First-principles data

[HSE06+D3(BJ)] Pt3Se7TeZr in P3m1, no. 156, under uniaxial strain of -3% in the [11-20] direction: electronic density of states near the Fermi level (within about 0.4 eV) = 0.087 states/eV per atom
[DFT (LDA)] Hg2PoTe in P4/mmm, no. 123, uniaxial [110] strain of +3%, laterally clamped (remark: doubtful): elastic strain energy = 9.878 meV/atom
[DFT (r2SCAN)] Ni3Sn-type InNi3, FM state (remark: doubtful: it includes the strain energy of another functional's geometry): formation energy = -0.06 eV atom⁻¹; vs experiment: InNi3 (P63/mmc): formation enthalpy = -46.93 kJ/mol (298.15 K, experimental value quoted from Schmid)
[SevenNet-l3i5 (machine-learned potential)] CCr2Sc2Si2 in C2/m, no. 12, under uniaxial strain of +1% in the [001] direction (remark: doubtful: it relaxed to a cell whose proportions differ from the given one's by over 8%): cell volume per atom = 14.1 A^3/atom